formula & space group & system & experiment & theory & remark & result \\
\hline
MgHfPd2 & Fm-3m & Mn substituting for Hf, 1 in 8 & - & r2SCAN+rVV10 & - & density of states within about 0.4 eV of the Fermi level 0.540 states/eV per atom; spin polarisation near the Fermi level -2.04 %; net spin moment of the cell 4.215 μB; largest spin moment on one atom 4.350 μB \\
BaSbO3 & C2/m & - & - & MACE-MPA-0 (machine-learned potential) & - & highest zone-centre vibration of the computed cell 563.8 cm⁻¹ \\
Al4 Ni2 Rh1 Ru1 & P4/mmm, #123 & Ru-site Co (Co$_\text{Ru}$), 1 in every 4 substituted & - & HISS & doubtful & net spin moment of the cell 5.354 μB \\
Co3 O6 Rb1 & C2/m, #12 & (010)-oriented surface, t$_{film}$ = 4.2 Å & - & r2SCAN & - & net moment 0.60 μB/atom \\
Hf5 Zn1 & P4/mmm, #123 & neutral Hf monovacancy (V$_\text{Hf}$) (site 2 of 3), 24-site supercell & - & HSE06 & - & density of states within about 0.4 eV of the Fermi level 0.789 states/eV per atom \\
Ga4 In1 N5 & Imm2, #44 & - & Ga4 In1 N5 (alloy, P63mc): band gap 2.58 eV (film, 51 nm, band-edge photoluminescence peak) & RS-DDH & - & calculated widest gap near the Fermi level 2.280 eV; calculated gap between filled and empty levels 2.280 eV \\
gamma-indium monoselenide & R3m, #160 & Se-site Li (Li$_\text{Se}$) (site 1 of 2), 1 in every 14 substituted & - & r2SCAN+rVV10 & doubtful & substitution energy 1.68 eV \\
NaUO3 & Pnma & Cl substituting for O (4-fold site), 1 in 24 & - & PBEsol & - & lattice constant a 5.897 Å; lattice constant b 8.436 Å; lattice constant c 5.773 Å; mean distance from the doped site to its 4 nearest neighbours 2.641 Å; change in volume per atom 2.585 % \\